Simulation summary

Compound & Space group & System & Method & V/N [Å³ per atom] & lab value \\
\hline
Hg$_3$BeTe$_4$ & R3m & - & HSE06 & 32 & - \\
Sn$_3$Ge$_2$Si & P3m1 & +1.5% biaxial strain in the (0001) plane & r2SCAN & 29 & - \\
Na$_2$TiN$_2$ & P-3m1 & - & LDA & 14 & - \\
Ta$_3$CdN & Cmcm & - & r2SCAN & 16 & - \\
CaLa$_2$CoBi & Imma & -1% biaxial strain in the (001) plane & SevenNet-l3i5 (machine-learned potential) & 31 & - \\
BaCu$_3$O$_4$ & Cmmm & - & PBEsol & 15 & volume 14.80 Å³/atom (diffraction) \\
CoPtNi3Al3 & Amm2 & +1% biaxial strain in the (010) plane & r2SCAN & 12 & - \\
C$_8$H$_{26}$Al$_2$N$_4$ & P-1 & at 6 GPa & r2SCAN+D3(BJ) & 6 & - \\